| Crystal | Symmetry | Case | experiment | Functional | Remark | Result |
|---|---|---|---|---|---|---|
| IrTi4Al5 | P4/mmm | - | - | DFT (PBEsol) | - | bulk modulus B 134 GPa |
| K2AgCuTe2 | P-6m2 | - | - | SevenNet-0 (machine-learned potential) | - | C44 7.81 GPa; VRH Poisson's ratio 0.300; longitudinal acoustic velocity (polycrystalline average) 3.080 km/s; transverse acoustic velocity vT in polycrystalline form 1.645 km/s; Debye temperature from elastic constants 172.9 K |
| Li2GeO3 | Imm2 | - | Li2GeO3 (Cmc21): volume 10.66 Å³/atom (diffraction) | DFT (PBEsol) | - | cell volume per atom 11 Å³ per atom |
| BiAs2InSe2Te4 | Pm | - | - | r²SCAN+rVV10 | doubtful: the gap is so narrow that the bands may be inverted | CBM effective mass 0.22 m_0 |
| CsCl-type MgO | - | external pressure of 4 GPa | - | TPSS | - | CBM effective mass 0.28 m_0 |
| Sr2IrPtSi2 | P-4m2 | - | - | PET-OMat-S (machine-learned potential) | - | bulk modulus B 62 GPa |
| SrGeS2 | P4/mmm | - | - | DFT-LDA | - | frequency of the lowest Γ-point optical mode (negative values denote imaginary frequencies) -175.2 cm^-1 |
| r-BN | - | external pressure of 6 GPa | - | rVV10 | doubtful | reciprocal of the direction-averaged inverse hole effective mass 0.905 m_0 |
| Ti4VIn3 | I4/mmm | [100] axis strained uniaxially by +2% | - | r2SCAN meta-GGA | - | cell volume per atom 18 Å³ per atom |
| KSrCO3F | P-6m2 | (0001)-plane biaxial strain: -1% | unstrained KSrCO3F (P-6m2): optical gap 6.36 eV (single crystal, UV transmission cut-off wavelength) | HSE06@PBE | - | calculated minimum direct energy gap 6.035 eV |
| C6Al2Cl10N2S4 | P-1 | - | - | rVV10 | doubtful | CBM effective mass 1.82 m_0 |
| MgGeAl2In2S8 | Cm | - | - | HSE06 hybrid DFT | - | calculated E_gap 0.7 eV |
| HfTe | P-6m2 | - | - | HSE06 hybrid DFT | - | cell volume per atom 23 Å³ per atom |
| AlGaSSe2 | P43 | - | - | r2SCAN meta-GGA | - | cell volume per atom 27 Å³ per atom |
| Sc4ZrCd5 | P4/mmm | on the lattice of Sc4ZrZn5 | - | BEEF-vdW | - | electronic DOS in a window of about ±0.2 eV centered on the Fermi energy 1.124 states/eV per atom |
| chalcopyrite MgGeAs2 | - | - | - | DD-PBE0 | - | calculated E_gap 1.2 eV |